DFT results

We ran GW (G0W0 from PBEsol) on ordered Al0.75Ga0.25P (P-43m, #215) and found that its calculated E_g^dir is 2.202 eV.
When HfPtSi (Pnma, #62) is calculated with vdW-DF-cx, the V/N is 16.0 Å^3/atom. Measurements on it find a volume of 15.91 Å³/atom (diffraction).